Calculated properties

r2SCAN+rVV10 run on LuOBr (Pmmn, orthorhombic) finished: volume = 22.4 Å³ per atom [observed: LuOBr (P4/nmm): volume = 19.73 Å³/atom (293 K, diffraction)]
r²SCAN run on KLaAl4Si4 (P-3m1, trigonal) finished: volume = 23.1 Å³ per atom
r2SCAN+rVV10 run on Ba2AgBS4 (Amm2, orthorhombic) finished: volume = 24.8 Å³ per atom
r2SCAN+U run on gamma-Na2UF6 finished: volume = 13.9 Å³ per atom [observed: Na2UF6 (P3): volume = 13.01 Å³/atom (diffraction)]
r2SCANh run on rock-salt CsF (Fm-3m) finished: volume = 27.0 Å³ per atom [observed: volume = 27.11 Å³/atom (diffraction)]
r²SCAN run on Th2RhAgPb2 (P6_3mc, hexagonal) finished: volume = 26.6 Å³ per atom
r²SCAN run on Os3As2P4 (Pmn2_1, orthorhombic) finished: volume = 15.5 Å³ per atom
PBEsol run on CrBe4Al (P3m1, trigonal) finished: volume = 9.4 Å³ per atom